First-principles data

Within HSE06@PBE, ordered Cd0.75Mg0.25Te [P-4m2] is found to have a calculated energy gap of 1.85 eV.

ordered HgSe0.75Te0.25 [R-3m] was studied in r2SCAN meta-GGA (remark: doubtful), where its density of states within about 0.2 eV of the Fermi energy equals 0.446 states/eV per atom.

CsRbLiBi [P21/m] was studied in SevenNet-l3i5+D3(BJ) (machine-learned potential) (remark: doubtful: it relaxed to a cell whose proportions differ from the given one's by over 8%), where its mean atomic volume equals 41.1 Å³ per atom.

Sc4InAlN6 [C2/m] was studied in PET-OMat-S (machine-learned potential), where its ΔH_f equals -1.41 eV per atom.

Within HSE06 hybrid DFT, Co2PtNi [I4/mmm] (-3% biaxial strain in the (100) plane) is found to have a magnetic moment per atom of 1.35 μB/atom.

MgCd2Zn2Te5 [I-4m2] was studied in DFT (PBEsol), where its mean atomic volume equals 31.4 Å³ per atom.

RbCO3 [R-3c] was studied in HSE06 hybrid DFT, where its lowest Γ-point phonon frequency excluding acoustic modes (imaginary reported as negative) equals 43.82 cm-1.

Within vdW-DF-cx, CsInS2 [C2/c] (remark: doubtful: it includes the strain energy of another functional's geometry) is found to have a ΔH_f of -1.03 eV per atom.

Within SevenNet-0 (machine-learned potential), Cr3Si-type V3Ge (ε_[110] = -1.2%, uniaxial) is found to have a mean atomic volume of 13.5 Å³ per atom. Experimentally, unstrained V3Ge (Pm-3n) has a volume of 13.65 Å³/atom (diffraction).

Within PET-MAD-S 1.6 (machine-learned potential), MgAgP [P4/nmm] is found to have a mean atomic volume of 17.6 Å³ per atom.

Within r2SCAN meta-GGA, PbS [P21/m] (P = 6 GPa) is found to have a lowest Γ-point phonon frequency excluding acoustic modes (imaginary reported as negative) of 35.98 cm-1.

HfSnO4 [I-4m2] was studied in r2SCAN meta-GGA, where its orientationally averaged electronic relative permittivity ε_r,∞ equals 3.814, its polarization-averaged long-wavelength refractive index equals 1.953 and its birefringence (n_e − n_o) equals 0.014.

Y2ScInN4 [P4/mmm] was studied in r2SCAN meta-GGA (remark: doubtful: the gap is so narrow that the bands may be inverted), where its electron effective mass equals 0.07 m0.

CoGa2Se4 [I-42m] (+1.5% biaxial strain in the (001) plane) was studied in DFT (PBEsol), where its Γ-point frequency of the computational cell's topmost phonon branch equals 268.8 cm-1, its largest atomic spin magnetic moment equals 2.032 μ_B, its E(ε) − E(0) equals 2.181 meV atom⁻¹ and its average in-plane normal stress (+ tensile, − compressive) equals 0.991 GPa.

Within HSE06 hybrid DFT, VFeF6 [R-3] is found to have a G_Hill of 36.55 GPa, a Hill Young's modulus E_H of 73.08 GPa, a stiffness matrix element C11 of 67.23 GPa, a stiffness matrix element C12 of -26.65 GPa, a stiffness matrix element C13 of 20.00 GPa and a stiffness matrix element C33 of 94.58 GPa.

Ba4Pd4Te3Se [Imm2] (ε_biax = +1% in the (010) plane) was studied in DFT (PBEsol), where its calculated energy gap equals 0.00 eV.

Within r2SCAN meta-GGA, SrHfCuAs2 [I-4m2] is found to have a mass per unit volume of 7.105 g/cc, a nearest-neighbor distance averaged over all atoms of 2.749 Å, a lattice parameter a of 4.085 Å, a unit-cell edge length c of 13.43 Å and a Cu-site bond length averaged over the 8 nearest neighbours of 2.739 Å.

CaCdMgSi2 [I-4m2] was studied in HSE06 hybrid DFT, where its density of states within about 0.2 eV of the Fermi energy equals 0.213 states/eV per atom, its G_Hill equals 31.54 GPa, its Hill Young's modulus E_H equals 80.52 GPa, its stiffness matrix element C11 equals 116.0 GPa, its stiffness matrix element C12 equals 21.54 GPa and its stiffness matrix element C13 equals 35.36 GPa.

Ta3Rh5 [Cmmm] (ε_biax = +1.6% in the (001) plane) was studied in HSE06 hybrid DFT, where its lowest Γ-point phonon frequency excluding acoustic modes (imaginary reported as negative) equals 104.5 cm-1.

Within HLE17, Ca2CdI2Br4 [C2/m] is found to have a directionally averaged hole effective mass (harmonic mean) of 1.421 m0.

PdSn [Cmcm] was studied in DFT (PBEsol), where its ΔH_f equals -0.51 eV per atom.

SnSi5C4Ge2 [P3m1] was studied in HSE06 hybrid DFT, where its calculated energy gap equals 0.00 eV.

TaNbC [Fmmm] was studied in HISS+SOC, where its lowest Γ-point phonon frequency excluding acoustic modes (imaginary reported as negative) equals -101.1 cm-1.

Within DFT (PBEsol), Ti2TaMo3 [P4mm] is found to have a lowest Γ-point phonon frequency excluding acoustic modes (imaginary reported as negative) of 44.21 cm-1.